Calculated properties

Q: What does r2SCAN+U give for ErCrO4 in I41/amd?
A: The volume is 13 Å³ per atom.
In experiments on ErCrO4 (I41/amd), the volume is 12.84 Å³/atom (diffraction).

Q: What does GGA-PBE give for cubic Cs₃NbSe₄ in I-43m, #217?
A: The density is 3.91 g/cm³ and the cohesive energy is 3.59 eV/atom.